Computed values

PBEsol gives FeCo2Pt3Ni2 (P4mm) a volume of 12 Å^3/atom.
PET-OMat-S (machine-learned potential) gives rock-salt potassium iodide a volume of 46 Å^3/atom. In experiments on it, the volume is 43.78 Å³/atom (diffraction).
r2SCAN predicts that L12 AuCu3 (Pm-3m) has a volume of 13 Å^3/atom. In the lab, it shows a volume of 13.08 Å³/atom (diffraction).
WC gives tetragonal perovskite potassium niobate a volume of 13 Å^3/atom. In experiments on KNbO3 (P4mm), the volume is 12.98 Å³/atom (diffraction).
SCAN predicts that L10 FePt (P4/mmm) has a volume of 13 Å^3/atom. In the lab, FePt (P4/mmm) shows a volume of 13.70 Å³/atom (diffraction).
PBE gives bcc indium a volume of 28 Å^3/atom. When In (I4/mmm) is measured, the volume is 26.14 Å³/atom (diffraction).
MACE-MPA-0 (machine-learned potential) predicts that TaW (Pm-3m) has a volume of 17 Å^3/atom.
WC predicts that CsK (Pm-3m) (-1% biaxial strain in the (001) plane) has a volume of 92 Å^3/atom.
PET-OMat-S+D3(BJ) (machine-learned potential) gives antifluorite Li2Se (Fm-3m) a volume of 17 Å^3/atom. Experimentally, it has a volume of 18.05 Å³/atom (diffraction).
LDA gives ordered Al0.25In0.5Ga0.25As0.5P0.5 (Pmm2) a volume of 23 Å^3/atom.
GFN1-xTB (tight binding) gives Co3Ni5Si8 (Pm) (+2% uniaxial strain along [001]) a volume of 13 Å^3/atom.
PBE gives CaF2-type cobalt disilicide (at 4.5 gigapascals) a volume of 13 Å^3/atom. When CoSi2 (Fm-3m) at ambient pressure is measured, the volume is 12.87 Å³/atom (diffraction).
PBEsol predicts that HfVO4 (Cmmm) has a volume of 11 Å^3/atom.
LDA gives zinc-blende gallium antimonide (F-43m) a volume of 28 Å^3/atom.
rev-vdW-DF2 gives PtSiCSn (R3m) a volume of 15 Å^3/atom.
GFN1-xTB (tight binding) gives ordered TiSe0.5S0.5 (Imm2) a volume of 17 Å^3/atom.